First-principles data

rhombohedral samarium oxyfluoride (SmOF) (space group R-3m, #166), oxygen antisite on the fluorine site, at the defect's most favorable μ limit; r2SCAN with HSE06 band edges; defect formation energy at mid-gap: -0.55 eV
monoclinic Fe5As (space group C2/m, #12); r2SCAN+SOC; MAE density: 0.026 MJ/m³; magneto-crystalline anisotropy energy E_MCA: 0.0024 meV per magnetic atom
molybdenite (molybdenum disulfide) (space group P6_3/mmc, #194), hydrogen interstitial adjacent to substitutional phosphorus on the sulfur site; r²SCAN; Eb ((P_S-H_i)⁰ formed from P_S⁻¹ + H_i⁺¹, energy cost of separating the pair): 1.71 eV
rhombohedral Y2Fe3Co (space group R-3m, #166); r2SCAN+SOC; MAE density: 0.42 MJ/m³; magneto-crystalline anisotropy energy E_MCA: 0.065 meV per magnetic atom; anisotropy field Ba: 1.3 T; magnetic hardness parameter κ: 0.90; upper limit of the energy product: 132 kJ/m³
rhombohedral SnP2Se3S3 (space group R3, #146); r2SCAN+rVV10; Sn RMS displacement per axis at 0 K: 0.040 Å; P RMS displacement per axis at 0 K: 0.047 Å; Se RMS displacement per axis at 0 K: 0.047 Å; S RMS displacement per axis at 0 K: 0.057 Å
monoclinic copper germanium sulfide, using the r²SCAN-relaxed structure; G0W0 from HSE06; calculated direct gap Eg^dir: 1.42 eV; vs lab value: band gap 1.59 eV (exciton photoluminescence)
tetragonal Fe4Ir2InSi (space group P-4m2, #115), Mössbauer hyperfine parameters of 193Ir; r²SCAN; electric quadrupole splitting at the iridium nucleus: 0.49 mm/s; electric field gradient Vzz at Ir: 2.95 ×10²¹ V/m²; asymmetry parameter η of the Ir EFG tensor: 0.69
BaHfOS2 (space group P4/mmm), holes; HSE06+SOC; Seebeck coefficient at 900 K and a carrier concentration of 1e+20 cm⁻³: 355 μV/K; Seebeck coefficient at 900 K and a carrier concentration of 1e+21 cm⁻³: 194 μV/K